B2 RuHf
functional: vdW-DF-cx
volume: 16.5 Å³ per atom
lab value: volume = 16.90 Å³/atom (diffraction)

Fe3P (I-4)
functional: BEEF-vdW
volume: 11.4 Å³ per atom

Hf3Ge2 (P4/mbm)
functional: PET-OMATPES (a learned potential that was trained on r²SCAN), at its own relaxed structure and not DFT's
volume: 18.7 Å³ per atom

perovskite TiYO3
functional: r²SCAN+U, at 300 K with vibrations
volume: 11.8 Å³ per atom
lab value: volume = 11.47 Å³/atom (127 K, diffraction)

ZnTe (F-43m)
functional: PBE
volume: 29.5 Å³ per atom
lab value: volume = 28.22 Å³/atom (diffraction)

Na2Zn3Se4O12 (C2/c)
functional: BLYP
volume: 16.1 Å³ per atom
lab value: volume = 14.16 Å³/atom (293 K, diffraction)

rhombohedral S (R-3)
functional: vdW-DF-cx
volume: 22.1 Å³ per atom
lab value: volume = 23.56 Å³/atom (183 K, diffraction)

AuCu3-type Pt3Tm
functional: r²SCAN+rVV10
volume: 16.4 Å³ per atom
lab value: volume = 16.48 Å³/atom (diffraction)

tungsten
functional: r²SCAN+D3
volume: 15.8 Å³ per atom
lab value: volume = 15.85 Å³/atom (298 K, diffraction)

gurimite (barium orthovanadate)
functional: RPBE
volume: 17.1 Å³ per atom
lab value: volume = 15.79 Å³/atom (diffraction)

orthorhombic copper germanate
functional: PBE0
volume: 13.1 Å³ per atom
lab value: volume = 11.95 Å³/atom (diffraction)

rutile iron(II) fluoride
functional: HSE06+D3
remark: D3 may have made this false
volume: 12.1 Å³ per atom
lab value: volume = 12.17 Å³/atom (diffraction)

Cs5P5Se12 (P-4)
functional: r²SCAN-L
volume: 34.6 Å³ per atom
lab value: volume = 33.46 Å³/atom (292 K, diffraction)

jeppeite (potassium hexatitanate)
functional: r²SCAN0
volume: 12.4 Å³ per atom
lab value: volume = 12.73 Å³/atom (diffraction)

EuIn2As2 (P63/mmc)
functional: PBE+D3
volume: 27.3 Å³ per atom
lab value: volume = 27.42 Å³/atom (90 K, diffraction)

aragonite-type strontium carbonate
functional: optB88-vdW
volume: 12.9 Å³ per atom
lab value: volume = 12.84 Å³/atom (diffraction)